DFT results

* Cu₂Ga₃ (P3̄m1), at the lattice parameters of Cu₂Al₃: hybrid DFT (HSE06) calculated E_gap 0.00 eV
* AgTaWMo (Pm): r2SCAN+rVV10 ΔH_f 0.34 eV/atom
* hexagonal lithium peroxide, (101̄0)-plane biaxial strain: +1.6%: DFT (r2SCAN) volume 8.1 A^3/atom [measured: unstrained LiO (P63/mmc): volume = 8.37 Å³/atom (diffraction)]
* dimanganese boride (I4/mcm), (100)-plane biaxial strain: +1%: MACE-MPA-0 (machine-learned potential) strain energy E_s 2.649 meV atom⁻¹, average in-plane normal stress (+ tensile, − compressive) 4.700 GPa